Benchmark for ScRuGe (P-62m)

Lattice constant c: calculated: LDA 3.403 Å; r2SCAN 3.462 Å | lab: 3.465 Å (Guinier powder X-ray diffraction)
Lattice constant a: calculated: r2SCAN 6.951 Å; LDA 6.848 Å | lab: 6.948 Å (Guinier powder X-ray diffraction)